{"formula": "MnFeNi6", "sg": "P4/mmm, tetragonal", "case": "+0.8% biaxial strain parallel to (001)", "xc": "PBE", "volume [Å³/atom]": 11.3}
{"formula": "CdMg3O4", "sg": "Cm, monoclinic", "xc": "PBE", "volume [Å³/atom]": 13.3}
{"formula": "SnCdTe2", "sg": "P-6m2", "case": "at 6 GPa", "xc": "rev-vdW-DF2", "volume [Å³/atom]": 28.3}
{"formula": "In5GaAs6", "sg": "Cm", "xc": "PET-MAD-S 1.6 (machine-learned potential)", "volume [Å³/atom]": 27.4}
{"formula": "NiCu2", "sg": "Fm-3m, cubic", "xc": "PBEsol", "volume [Å³/atom]": 13.1}
{"formula": "Cu2ZnGeSe4", "sg": "I-4, tetragonal", "case": "-3% biaxial strain parallel to (100)", "xc": "CHGNet 0.3.0 (machine-learned potential)", "volume [Å³/atom]": 22.3, "expt.": "unstrained Cu2ZnGeSe4 (I-42m): volume = 21.73 Å³/atom (diffraction)"}
{"formula": "CoNiB", "sg": "Fmmm, orthorhombic", "case": "under 8 GPa pressure", "xc": "MACE-MPA-0 (machine-learned potential)", "volume [Å³/atom]": 8.4}
{"formula": "Ge2InNbO6", "sg": "Amm2, orthorhombic", "xc": "SevenNet-0 (machine-learned potential)", "volume [Å³/atom]": 14.9}
{"formula": "GdAlO3", "sg": "R-3c, rhombohedral", "case": "+3% axial strain in the [1-100] direction", "xc": "PBE", "remark": "doubtful: the cells may differ in a second way, such as a distortion that only some of them made, so their differences needn't come from the stated change", "volume [Å³/atom]": 10.7, "expt.": "unstrained GdAlO3 (Pnma): volume = 10.38 Å³/atom (295 K, diffraction)"}
{"formula": "Heusler LuCu2In", "case": "under 10 GPa pressure", "xc": "PBEsol", "volume [Å³/atom]": 15.5, "expt.": "LuCu2In (Fm-3m) at ambient pressure: volume = 17.24 Å³/atom (diffraction)"}
{"formula": "Ag2CuAl", "sg": "Cm, monoclinic", "case": "Cm ordering, 50% unlike pairs", "xc": "r2SCAN", "volume [Å³/atom]": 15.2}
{"formula": "RbLiFBr", "sg": "R3m, rhombohedral", "xc": "r²SCAN+D4", "volume [Å³/atom]": 22.3}
{"formula": "Sn3Sb2", "sg": "Pn-3m, cubic", "case": "+2% biaxial strain parallel to (001)", "xc": "PET-OMat-S (machine-learned potential)", "volume [Å³/atom]": 36.7}
{"formula": "Ga3PAs2", "sg": "P63mc", "xc": "GFN1-xTB (tight binding)", "volume [Å³/atom]": 23.5}
{"formula": "HgPbSTe", "sg": "P3m1, trigonal", "xc": "MACE-MPA-0 (machine-learned potential)", "volume [Å³/atom]": 36.5}
{"formula": "orthorhombic tridymite (SiO2)", "sg": "C2221, orthorhombic", "case": "-2.4% axial strain in the [100] direction", "xc": "LDA", "volume [Å³/atom]": 12.9, "expt.": "unstrained SiO2 (C2221): volume = 15.08 Å³/atom (diffraction)"}
{"formula": "Mg2ZrTiO6", "sg": "P4/mmm, tetragonal", "xc": "MACE-MPA-0 (machine-learned potential)", "volume [Å³/atom]": 12.9}
{"formula": "Ru2CoNiPt4", "sg": "R-3m, rhombohedral", "xc": "PBEsol", "volume [Å³/atom]": 13.9}
{"formula": "Ga6AsN5", "sg": "P31m, trigonal", "case": "+1.6% biaxial strain parallel to (0001)", "xc": "GFN1-xTB (tight binding)", "volume [Å³/atom]": 14.7}
{"formula": "Ir3NiSi8", "sg": "R-3m, rhombohedral", "xc": "PBEsol", "volume [Å³/atom]": 14.7}
{"formula": "BaPbTi2O6", "sg": "P4/mmm", "xc": "WC", "volume [Å³/atom]": 12.4}
{"formula": "SnGeS2", "sg": "Pmn21, orthorhombic", "case": "under 8 GPa pressure", "xc": "rVV10", "volume [Å³/atom]": 20.5}
{"formula": "LiCdSn", "sg": "P63/mmc, hexagonal", "xc": "MACE-MPA-0 (machine-learned potential)", "volume [Å³/atom]": 22.8}
{"formula": "In3GaPAs3", "sg": "Pm, monoclinic", "case": "-2.4% biaxial strain parallel to (100)", "xc": "PBEsol", "volume [Å³/atom]": 25.5}